Simulation summary

formula	space group	case	theory	volume [Å³/atom]	experiment
rutile tin(IV) oxide	P42/mnm	-0.8% uniaxial strain along [110]	LAK	12.2	unstrained SnO2 (P42/mnm): volume = 11.91 Å³/atom (diffraction)
GeSnS3Se	Pm	-	LDA	20.9	-
AlCuNiTi	F-43m	at 12 GPa	EAM (force field)	12.9	-
FrCsPb2F6	Fm-3m	-	B3LYP	23.9	-
Sc2GaN3	P3m1	-	LDA	13.0	-
W2VTi	Cmmm	-	r2SCAN+rVV10	15.1	-
Mo2Nb3HfN6	P3m1	-	HSE06	10.4	-
PdIr4	I4/m	-	MS-PBEl	14.0	-